{"formula": "D03 triiron silicide", "case": "-1.2% [001] uniaxial strain", "measured": "unstrained Fe3Si (Fm-3m): volume 11.34 Å³/atom (diffraction)", "xc": "HSE06", "remark": "doubtful", "volume [Å^3/atom]": 12.2}
{"formula": "BiO2SbSe", "sg": "Cmmm, orthorhombic", "case": "-2.25% isotropic strain within the (001) plane", "xc": "MS1", "volume [Å^3/atom]": 17.3}
{"formula": "scandium monotelluride", "sg": "P63/mmc, hexagonal", "case": "-0.75% isotropic strain within the (10-10) plane", "measured": "unstrained ScTe (P63/mmc): volume 24.71 Å³/atom (293 K, diffraction)", "xc": "MACE-MPA-0 (machine-learned potential)", "volume [Å^3/atom]": 25.3}
{"formula": "alpha-Bi2O3", "sg": "P21/c", "case": "+4.5% biaxial strain in the (001) plane", "measured": "unstrained Bi2O3 (P21/c): volume 16.51 Å³/atom (diffraction)", "xc": "r²SCAN", "volume [Å^3/atom]": 17.8}